Q: What does MACE-MPA-0 (machine-learned potential) give for CoRu (No. 166) (under +3.38% shear between [112̄0] and [0001]) (remark: not the ground state)?
A: The strain-induced change in total energy is 6.019 meV per atom and the τ is 4.504 GPa.

Q: What does DFT-LDA give for PbInPt (No. 74)?
A: The ρ is 13.29 g/cm³, the average nearest-neighbor distance is 2.784 Å, the a-axis length is 5.707 Å, the unit-cell parameter b is 6.614 Å, the lattice parameter c is 6.848 Å and the average of the 4 shortest interatomic distances from the In site is 2.775 Å.

Task: estimate the DFT (PBE) result for GaInNAs (No. 160) (pressurized to 4 GPa).
Answer: a-axis length 3.754 Å, lattice parameter c 18.50 Å, ρ 6.032 g/cm³, average nearest-neighbor distance 2.132 Å, distance from arsenic to the closest atom in its first coordination shell 2.380 Å and maximum first-shell bond length around arsenic 2.621 Å

Task: estimate the GFN1-xTB (tight binding) result for TiO₂ (No. 154).
Answer: cell volume per atom 17 Å^3/atom
As measured, TiO2 (P42/mnm) has a volume of 10.41 Å³/atom (diffraction).

Q: What does r2SCAN+D4 give for ZnCd₂CaO₄ (No. 38)?
A: The direction-averaged hole mass mh (harmonic mean) is 0.579 m_0.

Q: What does SCAN give for ScGe₂SbTe₅ (No. 156)?
A: The calculated band gap is 0.4 eV.

Q: What does DFT-LDA give for a sheet of Zr2VWS8 (remark: not the ground state; doubtful)?
A: The total magnetic moment per atom is 0.1 μB/atom.

Q: What does GFN1-xTB (tight binding) give for GaP (No. 166)?
A: The Hill shear modulus is 33.26 GPa, the E_VRH is 84.14 GPa, the relative energy E_rel (reference: Pa3̄ structure) is -18.65 meV per atom, the Poisson's ratio (Voigt–Reuss–Hill average) is 0.265, the HV (empirical estimate) is 5.022 GPa and the longitudinal sound velocity vl (polycrystalline) is 5.413 km s⁻¹.
When GaP (F-43m) is measured, the shear modulus is 56.5 GPa, the Young's modulus is 142 GPa, the Poisson's ratio is 0.31 (single crystal), the Knoop hardness is 9.45 GPa (25 g load, varies by ±1550 MPa with indenter orientation) and the longitudinal speed of sound is 6.32 km/s (298 K).

Q: What does DFT (PBE) give for Pb₄ReMnSr₂ (No. 119)?
A: The cell volume per atom is 29 Å^3/atom.

Task: estimate the rVV10 result for Cr2CGe MAX phase (P63/mmc) (remark: doubtful: it includes the strain energy of another functional's geometry).
Answer: E_f 0.0 eV per atom

Task: estimate the HSEsol result for ordered In₀.₅Ga₀.₅Te (No. 160).
Answer: calculated band gap 0.5 eV

Q: What does DFT-LDA give for InGaN2 (P-4m2) (+4.5% uniaxial strain along [001], other dimensions held)?
A: The calculated band gap is 0.2 eV.
Measurements on In0.5Ga0.5N (alloy, wurtzite, P63mc) find a band gap of 1.75 eV (film, 295 K, optical absorption).

Q: What does r2SCAN meta-GGA give for NiSi (Pmmn) (at 12 GPa)?
A: The frequency of the lowest Γ-point optical mode (negative values denote imaginary frequencies) is 197.3 cm-1.

Task: estimate the DFT (PBE) result for In2Ga3PSb4 (R3m) (-3% biaxial strain in the (10-10) plane).
Answer: out-of-plane strain normal to (101̄0) 2.348 %

Q: What does PET-MAD-S 1.6 (machine-learned potential) give for W₂HfTaN₄ (No. 25) (Pmm2 atomic arrangement with 22% mixed pairs)?
A: The cell volume per atom is 11 Å^3/atom.

Task: estimate the WC result for In₃NAs₂ (No. 156).
Answer: calculated band gap 0.0 eV

Task: estimate the DFT (PBE) result for NiNa₃Sb₂ (No. 72).
Answer: E_f -0.3 eV per atom

Task: estimate the DFT (PBEsol) result for ordered Sc₀.₅In₀.₅N (No. 166) (remark: without LO-TO splitting).
Answer: top zone-centre optical mode 609 cm-1

Q: What does DFT-LDA give for Sn₂Cu₃Co₃ (No. 166) (remark: doubtful: it includes the strain energy of another functional's geometry)?
A: The E_f is 0.1 eV per atom.

Q: What does HSE06@PBE give for SnSi₂O₆ (No. 5) (fixed GeSi₂O₆ cell)?
A: The calculated Eg (direct) is 5.273 eV.

Task: estimate the PBE0 result for Ge2SnN4 (R3m).
Answer: calculated band gap 2.6 eV

Q: What does PET-MAD-S 1.6 (machine-learned potential) give for NbHf₂CN₂ (No. 44)?
A: The Hill shear modulus is 134.4 GPa, the E_VRH is 335.4 GPa, the Poisson's ratio (Voigt–Reuss–Hill average) is 0.247, the longitudinal sound velocity vl (polycrystalline) is 5.864 km s⁻¹, the polycrystalline shear wave velocity is 3.397 km s⁻¹ and the Debye characteristic temperature from elastic data is 495.3 K.

Q: What does PBEsol+U give for ScBi2FeO6 (R3) (-1.2% uniaxial strain along [0001])?
A: The total magnetic moment per atom is 0.5 μB/atom.

Q: What does DFT (PBEsol) give for VTaO₅ (No. 10) (pressurized to 10 GPa)?
A: The a-axis length is 3.679 Å, the unit-cell parameter b is 3.554 Å, the lattice parameter c is 12.32 Å, the ρ is 6.459 g/cm³, the average nearest-neighbor distance is 1.818 Å and the distance from vanadium to the closest atom in its first coordination shell is 1.727 Å.

Task: estimate the PET-OMAD-S+D3(BJ) (machine-learned potential) result for ordered InP₀.₆As₀.₄ (No. 44).
Answer: Hill shear modulus 28.66 GPa, E_VRH 74.94 GPa, Poisson's ratio (Voigt–Reuss–Hill average) 0.308, HV (empirical estimate) 4.327 GPa, longitudinal sound velocity vl (polycrystalline) 4.421 km s⁻¹ and polycrystalline shear wave velocity 2.331 km s⁻¹

Task: estimate the DFT (PBEsol) result for NbGaCu₄O₈ (No. 119).
Answer: total magnetic moment per atom 0.3 μB/atom

Q: What does SevenNet-l3i5 (machine-learned potential) give for M'-YTaO4 (P2/c)?
A: The relative energy E_rel (reference: P4̄m2 structure) is -247.2 meV per atom.

Q: What does optB86b-vdW give for ZnCoOTe (No. 160) (biaxially strained by +1% in the (0001) plane)?
A: The N(E) within ~0.2 eV of EF is 0.513 states/eV per atom and the mean magnitude of the group velocity on the Fermi surface is 2.356 10⁵ m/s.

Task: estimate the DFT (PBE) result for Al₂Ga₄N₅P (No. 156) (biaxially strained by +2.4% in the (0001) plane).
Answer: N(E) within ~0.4 eV of EF 0.039 states/eV per atom, strain-induced change in total energy 13.73 meV per atom and average of the two in-plane principal stresses (tension taken as positive) 7.013 GPa

Q: What does DFT (PBEsol) give for TiHfPb₂O₆ (No. 99) (remark: doubtful)?
A: The me* is 0.81 m_0.

Q: What does r2SCAN meta-GGA give for Ge₂Sb₂Te₅ (No. 1) (P1 atomic arrangement with 56% mixed pairs) (remark: doubtful: it includes the strain energy of another functional's geometry)?
A: The E_f is -0.1 eV per atom.
Experiment gives Ge2Sb2Te5 (layered tetradymite-like, P-3m1) a formation enthalpy of -96.16 kJ/mol (298 K, silver-saturated, extrapolated from 455-505 K, EMF of galvanic cells).

Q: What does DFT (PBE) give for TaTl₃Se₄ (No. 217)?
A: The me* is 1.01 m_0.